Computed values

When V2MnFe (P4/mmm) is calculated with DFT (PBEsol), the cell parameter a is 2.839 Å, the c is 5.651 Å, the theoretical density is 7.752 g/cc, the avg. NN distance r_NN is 2.451 Å and the smallest interatomic separation is 2.447 Å.

When Si substituting for P in rock-salt SnP (Fm-3m) (1 in 16) is calculated with DFT (PBEsol), the cell parameter a is 5.512 Å, the doped-site bond distance d_avg, averaged over the 6 nearest neighbours is 2.754 Å and the per-atom volume change ΔV/V_0 is -0.005 %.

When In6GaAlN8 (P3m1) is calculated with DFT (PBEsol), the cell parameter a is 6.866 Å and the c is 5.568 Å.

We ran DFT (PBEsol) on Bi substituting for Ti in HfTiO4 (P2/c) (25% Bi) and found that its cell parameter a is 5.550 Å, its lattice parameter b is 5.552 Å, its c is 5.923 Å, its doped-site bond distance d_avg, averaged over the 6 nearest neighbours is 2.184 Å and its per-atom volume change ΔV/V_0 is 5.755 %.

We ran DFT (PBE) on an In_Ge center (site 1 of 2) in HfZrGe2O8 (I-4) (sublattice concentration 1/4) and found that its cell parameter a is 4.996 Å, its c is 10.65 Å, its doped-site bond distance d_avg, averaged over the 4 nearest neighbours is 2.056 Å and its per-atom volume change ΔV/V_0 is 4.003 %.

When a P_Se center (site 2 of 2) in ε-InSe (sublattice concentration 1/16) is calculated with PBE+D3(BJ), the cell parameter a is 4.042 Å, the c is 16.22 Å, the doped-site bond distance d_avg, averaged over the 3 nearest neighbours is 2.517 Å and the per-atom volume change ΔV/V_0 is -1.157 %.

We ran DFT (PBE) on a Bi_Ge center (site 2 of 2) in GeSi4 (Cm) (sublattice concentration 1/6) and found that its cell parameter a is 13.06 Å, its lattice parameter b is 3.932 Å, its c is 9.635 Å, its doped-site bond distance d_avg, averaged over the 4 nearest neighbours is 2.677 Å and its per-atom volume change ΔV/V_0 is 1.881 %.

We ran DFT (PBE) on a Li_Zn center in MgZn3O4 (Pm-3m) (sublattice concentration 1/12) and found that its cell parameter a is 4.294 Å, its doped-site bond distance d_avg, averaged over the 6 nearest neighbours is 2.179 Å and its per-atom volume change ΔV/V_0 is -1.217 %.

We ran PBE+D3(BJ) on BiSbSeTe2 (R3m) and found that its cell parameter a is 4.241 Å, its c is 29.27 Å, its theoretical density is 7.264 g/cc, its avg. NN distance r_NN is 2.977 Å and its average interlayer spacing is 9.758 Å.

When scheelite-type HfSiO4 is calculated with DFT (PBE), the cell parameter a is 4.747 Å, the c is 10.52 Å, the theoretical density is 7.583 g/cc, the avg. NN distance r_NN is 1.745 Å and the smallest interatomic separation is 1.667 Å. As measured, it has a = 4.719, c = 10.433 Å (scheelite type) and a density of 7.76 g/cm³ (scheelite type).

We ran DFT (PBE) on CaAl2Si2 (P-3m1) and found that its cell parameter a is 4.155 Å, its c is 7.081 Å, its theoretical density is 2.356 g/cc, its avg. NN distance r_NN is 2.619 Å and its smallest interatomic separation is 2.514 Å. As measured, it has a = 4.137, c = 7.131 Å (trigonal CaAl2Si2-type, 298 K, single crystal X-ray diffraction).

When a N_O center (site 1 of 2) in Li4ZrO4 (Cmcm) (6.25% N-doped) is calculated with DFT (PBEsol), the cell parameter a is 8.226 Å, the lattice parameter b is 7.377 Å, the c is 6.346 Å, the doped-site bond distance d_avg, averaged over the 5 nearest neighbours is 2.077 Å and the per-atom volume change ΔV/V_0 is 1.033 %.

We ran DFT (r2SCAN) on a Ge_Al center in MnAl12 (Im-3) (sublattice concentration 1/24) and found that its cell parameter a is 7.413 Å, its doped-site bond distance d_avg, averaged over the 11 nearest neighbours is 2.775 Å and its per-atom volume change ΔV/V_0 is 0.211 %.

We ran DFT (PBEsol) on anatase-type ZrO2 (I41/amd) and found that its cell parameter a is 4.001 Å and its c is 10.66 Å.

When zinc-blende InP (F-43m) is calculated with DFT (PBEsol), the cell parameter a is 5.878 Å, the theoretical density is 4.768 g/cc, the avg. NN distance r_NN is 2.545 Å and the smallest interatomic separation is 2.545 Å. When it is measured, a = 5.87 Å (cubic, single crystal) and the density is 4.81 g/cm³ (cubic, 300 K).

When Ag6InSn (Pmm2) is calculated with DFT (PBE), the cell parameter a is 3.053 Å, the lattice parameter b is 9.578 Å and the c is 5.419 Å.

When a 2D form of Bi3SbSe3Te3 is calculated with DFT (PBEsol), the cell parameter a is 4.200 Å, the lattice parameter b is 7.288 Å, the avg. NN distance r_NN is 2.915 Å, the vertical distance between the top and bottom atoms is 7.438 Å and the mean interatomic distance between bismuth and its 6 nearest neighbouring atoms is 3.055 Å.

When a P_N center (next to 2 Hf and 4 Ti) in HfTi4N5 (C2/m) (sublattice concentration 1/15) is calculated with DFT (PBE), the cell parameter a is 10.22 Å, the lattice parameter b is 3.103 Å, the c is 7.590 Å, the doped-site bond distance d_avg, averaged over the 6 nearest neighbours is 2.374 Å and the per-atom volume change ΔV/V_0 is 4.160 %.

We ran DFT (PBEsol) on a N_C center (site 1 of 2) in SiC (Cmc21) (+2% biaxial strain in the (11-20) plane, 1/16 doping) and found that its cell parameter a is 3.050 Å, its lattice parameter b is 5.441 Å, its c is 10.28 Å, its doped-site bond distance d_avg, averaged over the 4 nearest neighbours is 1.943 Å and its per-atom volume change ΔV/V_0 is -0.377 %.

When a P_As center (site 1 of 3) in AlBAs2 (I212121) (sublattice concentration 1/16) is calculated with DFT (PBEsol), the cell parameter a is 5.229 Å, the lattice parameter b is 5.355 Å, the c is 20.23 Å, the doped-site bond distance d_avg, averaged over the 2 nearest neighbours is 2.022 Å and the per-atom volume change ΔV/V_0 is -0.889 %.

When TaSi4C5 (P3m1) is calculated with DFT (PBEsol), the cell parameter a is 3.134 Å and the c is 13.06 Å.

We ran DFT (r2SCAN) on Rb5CuSe3 (P31m) and found that its cell parameter a is 9.022 Å and its c is 5.106 Å.

When a Zn_In center in chalcopyrite CuInTe2 (sublattice concentration 1/8) is calculated with DFT (PBE), the cell parameter a is 6.247 Å, the c is 12.61 Å, the doped-site bond distance d_avg, averaged over the 4 nearest neighbours is 2.700 Å and the per-atom volume change ΔV/V_0 is -1.771 %.

We ran DFT-LDA on Cu substituting for Ni (site 6 of 6) in Ti2TaNi6Pt3 (Pmm2) (8.33% Cu) and found that its cell parameter a is 3.731 Å, its lattice parameter b is 3.718 Å, its c is 10.83 Å, its doped-site bond distance d_avg, averaged over the 12 nearest neighbours is 2.624 Å and its per-atom volume change ΔV/V_0 is 0.561 %.